Sn₈AuNi (C222), -0.75% uniaxial deformation along [010]
functional: DFT-PBEsol
V/N: 23.4 Å3/atom

In2Al3P5 (Imm2)
functional: GFN1-xTB (tight binding)
V/N: 23.3 Å3/atom

Ti₂Zr₂HfN₅ (R3m), +0.75% isotropic strain within the (0001) plane
functional: MACE-MPA-0 (machine-learned potential)
V/N: 11.2 Å3/atom

Cs2PbF6 (Fm-3m)
functional: DFT-PBE
V/N: 23.7 Å3/atom

Ge₂ZrSnO₆ (R3m), at 3 GPa
functional: PET-MAD-S 1.6 (machine-learned potential)
V/N: 13.7 Å3/atom

corundum-type Ga₂O₃
functional: GFN1-xTB (tight binding)
V/N: 10.4 Å3/atom
observed: Ga2O3 (C2/m): volume = 10.44 Å³/atom (273 K, diffraction)

ScTaBi2Cl2 (P2/m)
functional: rev-vdW-DF2
V/N: 25.4 Å3/atom

CsCl-type HgLa (Pm-3m)
functional: DFT-r2SCAN
V/N: 29.9 Å3/atom
observed: volume = 28.25 Å³/atom (diffraction)

trigonal Cr₂NaK₃O₈, -1% uniaxial deformation along [0001]
functional: DFT (LDA)
V/N: 14.4 Å3/atom
observed: unstrained Cr2NaK3O8 (P-3m1): volume = 15.96 Å³/atom (diffraction)

rock-salt LaS (Fm-3m)
functional: PW91
V/N: 25.4 Å3/atom
observed: volume = 24.24 Å³/atom (diffraction)

TaFeCaSrO₆ (F-43m)
functional: DFT-PBEsol
V/N: 12.2 Å3/atom

NbLiO₃ (P4mm)
functional: DFT-PBEsol
V/N: 12.4 Å3/atom
observed: NbLiO3 (R3c): volume = 10.61 Å³/atom (293 K, diffraction)

Ni₃Pd₂Co (C2), -3% uniaxial deformation along [001]
functional: EAM (force field)
V/N: 12.4 Å3/atom

Zn₇HgSe₄S₄ (Pm), +1% isotropic strain within the (001) plane
functional: PET-MAD-S 1.6 (machine-learned potential)
V/N: 22.2 Å3/atom

AlSc₃N₄ (Pm)
functional: r²SCAN+D3(BJ)
V/N: 12.4 Å3/atom

SnSiGe₂O₈ (C2/c)
functional: MACE-MPA-0 (machine-learned potential)
V/N: 9.9 Å3/atom

C15 Zn₂Hf (Fd-3m)
functional: DFT-PBE
V/N: 16.5 Å3/atom
observed: volume = 16.34 Å³/atom (diffraction)

TaC (P63/mmc)
functional: optB86b-vdW
V/N: 13.1 Å3/atom
observed: TaC (Fm-3m): volume = 11.04 Å³/atom (diffraction)

grattarolaite (Fe₃PO₇)
functional: DFT-r2SCAN
remark: not the ground state
V/N: 11.7 Å3/atom
observed: volume = 11.54 Å³/atom (diffraction)

PdPtSi2 (Pmn21)
functional: DFT-PBE
V/N: 15.2 Å3/atom

WZ InAs
functional: SevenNet-0 (machine-learned potential)
V/N: 29.6 Å3/atom
observed: InAs (F-43m): volume = 27.79 Å³/atom (diffraction)

HfGe₂Si₃N₈ (Pm), +0.8% isotropic strain within the (100) plane
functional: DFT-PBEsol
V/N: 12.1 Å3/atom

rock salt CsF, at 1 GPa
functional: DFT-r2SCAN
V/N: 26.3 Å3/atom
observed: CsF (Fm-3m) at ambient pressure: volume = 27.11 Å³/atom (diffraction)

GeBi₂Te₄ (R3m), +1.5% isotropic strain within the (0001) plane
functional: GFN1-xTB (tight binding)
V/N: 28.7 Å3/atom
observed: unstrained GeBi2Te4 (R-3m): volume = 29.61 Å³/atom (diffraction)

ZnNa₆Sb₂ (C2/m)
functional: DFT-r2SCAN
V/N: 27.7 Å3/atom

NbMnO₄ (I-4m2)
functional: MACE-MPA-0 (machine-learned potential)
remark: doubtful: it relaxed to a cell whose proportions differ from the given one's by over 8%
V/N: 13.0 Å3/atom

zinc-blende InSb (F-43m)
functional: revPBE
V/N: 37.0 Å3/atom
observed: volume = 33.85 Å³/atom (diffraction)

Ba2ScRuO6 (Fm-3m)
functional: SevenNet-0 (machine-learned potential)
V/N: 13.9 Å3/atom

1T-SnSSe, +1.2% uniaxial deformation along [11-20]
functional: PBE+D3
V/N: 25.1 Å3/atom

MoHf₂CN₂ (P3m1), -1.5% isotropic strain within the (0001) plane
functional: PBE+rVV10L
V/N: 11.2 Å3/atom

Ni₉Pt₂Fe (P4/mmm)
functional: PET-OMat-S (machine-learned potential)
V/N: 11.7 Å3/atom

Ba10P5ClBr4 (R-3m)
functional: DFT-PBEsol
V/N: 35.6 Å3/atom